Simulation summary

Pd6AuBi (#123); r2SCAN+rVV10; formation energy -0.17 eV per atom
LaRhH (Cmcm); r2SCAN+rVV10; formation energy -0.70 eV per atom
Hf2Al (I4/mcm); DFT (r2SCAN); formation energy -0.31 eV per atom
Ba2SrYPd4 (#25); DFT (r2SCAN); formation energy -0.62 eV per atom
NiSe2 (P-3m1); r2SCAN+rVV10; formation energy -0.34 eV per atom [experiment: NiSe2 (Pa-3): formation enthalpy -109 kJ/mol (give or take 0.044, at 298 K)]
β-anhydrous magnesium chloride; r2SCAN+rVV10; formation energy -2.23 eV per atom [experiment: MgCl2 (R-3m): formation enthalpy -2.2156 eV/atom (298.15 K)]
cubic cesium strontium bromide; r2SCAN+rVV10; formation energy -2.26 eV per atom
CrB-type strontium monogermanide (#63); DFT (PBE); formation energy -0.62 eV per atom